Simulation summary

Calculations on AlIn₄GaSe₆ (Cm, #8) with PET-OMAD-S+D3(BJ) (machine-learned potential) yield a mean atomic volume of 25.9 Å³/atom.

With HSE06, we obtain for the (110) surface of TaNb2Mo3 (Amm2) (7.8 Å film) (remark: doubtful: it includes the strain energy of another functional's geometry) a γ_surf of 3.12 J/m².

With MS1, we obtain for a Cl dopant on a F site (site 2 of 6) in Ba₂TiOF₆ (Cc, #9) (1-in-24 replacement) (remark: doubtful: it includes the strain energy of another functional's geometry) an energy of substitution of 2.64 eV.

With DD-r²SCANH, we obtain for a Pd dopant on an Al site in chalcopyrite CuAlS₂ (I4̄2d, #122) (1-in-8 replacement) (remark: doubtful: the run may have ended in a false, metastable or unconverged electronic or spin state) a calculated widest band gap in the vicinity of the Fermi level of 2.304 eV, a calculated E_LUMO − E_HOMO of 0.000 eV, a cell spin magnetic moment of 1 Bohr magnetons and a largest local magnetic moment (spin contribution) of 0.432 Bohr magnetons. When CuAlS2 (I-42d) is measured, the band gap is 3.55 eV (as the free exciton's energy, at 10 or 77 K, by photoluminescence, on a single crystal).